DFT results

## Al2In2PAs3 in Pm
PBEsol results
density: 4.549 g/cc
average distance from each atom to its closest neighbor: 2.467 Å
lattice parameter a: 6.763 Å
cell length b: 4.096 Å
c lattice constant: 7.108 Å
cell angle beta (conventional cell): 90.14 °

## orthorhombic GeS, 2D form, 1 layer
LDA results
electron effective mass m*: 0.26 m_e

## SnSi$_{2}$ in I4/mmm, #139, neutral point defect V$_\text{Si}$, 27-atom cell
PBEsol results
mean radial displacement of the defect's first coordination shell (positive outward): 0.259 Å
maximum atomic displacement in the host lattice: 0.369 Å

## (110) NiCoMn$_{2}$ surface in P4/mmm, #123, 6.1 Å film
PBEsol results
average distance from each atom to its closest neighbor: 2.395 Å
z$_{max}$ − z$_{min}$ of the slab's atomic positions: 4.090 Å
shortest nearest-neighbor distance: 2.310 Å

## Rh2O3 in R-3c
MACE-MPA-0 (machine-learned potential) results
formation energy from the elements: -0.81 eV per atom
experiment: Rh2O3 (phase not stated): formation enthalpy = -383 kJ/mol, or -0.7939 eV/atom (298 K)

## (11$\bar{2}$0) ordered AlP$_{0.5}$As$_{0.5}$ surface in R3m, #160, 9.9 Å film
LDA results
CBM depth below vacuum: 4.82 eV

## SrCd2As2 in P-3m1, (10-11) surface, 3.4 Å film
PBE results
E$_{vac}$ − E$_{VBM}$: 3.88 eV

## (100) AlGa$_{2}$NP$_{2}$ surface in Imm2, #44, 3.6 Å film
HSE06@PBE results
CBM depth below vacuum: 3.75 eV

## AlPt$_{3}$ in I4/mcm, #140, neutral point defect V$_\text{Al}$, 32-atom cell, Pt-rich
PET-OMat-S (machine-learned potential) results
defect formation energy: 0.69 eV

## BaSiN2 in P21/c, C substituting for N (4-fold site), 1 in 16
HSE06@PBE results
calculated largest spacing between adjacent energy levels near the Fermi level: 2.219 eV
calculated energy separation between the highest filled and lowest empty states: 1.365 eV
M$_{tot}$ per cell: 1 Bohr magnetons
largest local spin magnetic moment μ$_{spin}$: 0.184 Bohr magnetons
experiment: undoped BaSiN2 (Cmce): band gap = 4.1 eV (powder, diffuse reflectance)

## vacancy-ordered double perovskite SnCs$_{2}$Cl$_{6}$ in Fm$\bar{3}$m, #225, point defect Ba$_\text{Cs}$, 25% Ba
r2SCAN results
lattice parameter a: 10.33 Å
average of the 12 shortest interatomic distances from the doping site: 3.550 Å
lattice volume change on a per-atom basis: -4.061 %

## r-BN in R3m, sheet, 3 layers
rev-vdW-DF2 results
cleavage energy: 0.39 J m⁻²